Calculations on Sc3TaO7 (space group C2221) with r2SCAN yield a mean atomic volume of 12 A^3/atom.
With HSE06, we obtain for CdMnSnO4 (space group #91) a mean atomic volume of 13 A^3/atom.
With r²SCAN+U, we obtain for ZnFe2V3O11 (space group #2) a shear elastic modulus of 39 GPa and a Young's modulus E of 103 GPa.
Calculations on the (0001) surface plane of EuPd2Al3 (space group #191) with r2SCAN yield a surface formation energy of 1.4 J/m2.
With r2SCAN, we obtain for BaZn2(AsO4)2 (space group #14) a theoretical smallest valence-to-conduction band separation at the same k-point of 3.88 eV.
Calculations on double perovskite Sr2ScSbO6 (space group #14) with r2SCAN yield a mean linear thermal expansion coefficient at 300 K within the full quasi-harmonic approximation (r2SCAN) of 9.0 ×10⁻⁶ K⁻¹ and a fraction of the positive contribution to thermal expansion canceled by modes with negative Grüneisen parameters at 300 K (r2SCAN) of 0.00 %.
Calculations on the (10-14) surface of ZrNbC2 (space group R-3m) (sites: 2) with the study of adsorption in the RPA (on RPBE's orbitals and structures) yield a RPA site-preference energy of CO (top minus best other site) of 0.01 eV.
Calculations on the (001) surface plane of KAu4Sn2 (space group #120) with r2SCAN yield a surface formation energy of 0.6 J/m2.
With the study of a defect (r²SCAN, against HSE06's band edges), we obtain for interstitial oxygen (O_i) in AgCuHgSnTe4 (space group #82) a defect formation energy E_f (E_F at midgap, most favorable chemical potentials) of 1.72 eV and an interstitial formation energy at mid-gap (elemental reference) of -0.74 eV.
With r2SCAN, we obtain for CoTeO3 (space group #62) a site magnetic moment (max.) of 2.54 μ_B, a saturation magnetization of 0.00 T and a magnetic energy difference ΔE = E_other − E_FM (lowest-energy other order) of -17 meV per magnetic atom.
With PBEsol, we obtain for Al4SbAs3 (space group #215) a K_0 of 66 GPa.
Calculations on the (10-11) surface plane of ScRuP (space group #189) with r2SCAN yield a surface formation energy of 2.0 J/m2.
Calculations on Gd2Ni2Sn (space group #71) with r²SCAN+rVV10 yield a ΔH_f of -0.6 eV atom⁻¹.
With r2SCAN, we obtain for interstitial beryllium (Be_i) in Ti8C3N2 (space group #12) a binding energy (BE) of one additional Be atom of -1.65 eV, a V(host + one Be atom) − V(host) of 7.9 Å³ and a ΔM_tot of the cell on adding one Be atom of 0.00 μ_B.
With HSE06, we obtain for BaCuSeF (space group #129) a theoretical band gap of 2.5 eV. Measurements on it find a band gap of 3.0 eV (optical measurement).
With the study of adsorption in HSE06+D4 (starting from r²SCAN's structures), we obtain for the (0001) surface plane of ZrTaNi6 (space group #187) (remark: on one of two sides that nearly tie) a ΔE_H* (HSE06+D4) of -0.92 eV, a ΔE_S* (HSE06+D4) of -2.83 eV and a hydrogen adsorption energy minus sulfur adsorption energy using HSE06 with the D4 dispersion correction of 1.91 eV.
Calculations on the (10-17) surface plane of ScAl2CON (space group #166) with r2SCAN (remark: may be polar) yield a surface formation energy of 2.1 J/m2.
Calculations on MnCu12Ga3 (space group #123) with r2SCAN yield a mean atomic volume of 12 A^3/atom.
Calculations on NdGaTe2 (space group #11) with r2SCAN yield a mean atomic volume of 29 A^3/atom.
Calculations on the (411) surface of Co5Pt4 (space group I4/mmm) with r2SCAN yield a surface formation energy of 2.0 J/m2.
Calculations on alpha-Sr2VO4 (space group I4/mmm) with r²SCAN+U yield a K_0 of 131 GPa. In experiments on Sr2VO4 (I4/mmm), the bulk modulus is 135 GPa (powder, Vinet fit).
With HSE06+D3, we obtain for Cu2ZnGeTe3Se (space group #8) a theoretical smallest valence-to-conduction band separation at the same k-point of 0.71 eV, a theoretical band gap with SOC of 0.37 eV, a ρ of 6.10 g/cm³ and an energy above the lowest-energy combination of other phases of 26 meV atom⁻¹.
With r2SCAN, we obtain for SrSeO3 (space group #62) a ΔH_f of -2.1 eV atom⁻¹. Experiment gives SrSeO3 (phase not stated) a formation enthalpy of -250.4 kcal/mol (298 K).
With r2SCAN, we obtain for La4Au (space group #87) a site magnetic moment (max.) of 0.10 μ_B, a saturation magnetization of 0.00 T, an absolute value of the spin polarization at E_F of 0.00 % and a magnetic energy difference ΔE = E_other − E_FM (lowest-energy other order) of -10 meV per magnetic atom.
Calculations on the (331) surface plane of pyrochlore Bi2Pt2O7 with r2SCAN (remark: may be polar) yield a surface formation energy of 1.1 J/m2.
With r²SCANh, we obtain for Mg8Cd7SnO16 (space group #2) a magnetization M of 0.0 μB per atom.
Calculations on the (10-2) surface plane of Sc6TeSe3 (space group #11) with r2SCAN yield a surface formation energy of 0.7 J/m2.
Calculations on TiNb2B4 (space group #71) with r2SCAN yield a mean atomic volume of 10 A^3/atom.
With r2SCAN, we obtain for Ni3(O2)4 (space group R-3) a site magnetic moment (max.) of 1.39 μ_B, a saturation magnetization of 0.13 T, an absolute value of the spin polarization at E_F of 38 % and a magnetic energy difference ΔE = E_other − E_FM (lowest-energy other order) of -20 meV per magnetic atom.
Calculations on SrCa3Mg4Si8O24 (space group #3) with G0W0 from r²SCAN yield a quasi-particle gap from single-shot GW of 8.47 eV.
With r2SCAN, we obtain for Al32B (space group Pm-3m) (no spin) a mean atomic volume of 16 A^3/atom.
Calculations on RbInH2 (space group #63) with evGW0 from r²SCAN yield a lowest direct quasiparticle bandgap at the evGW₀ level of 2.15 eV.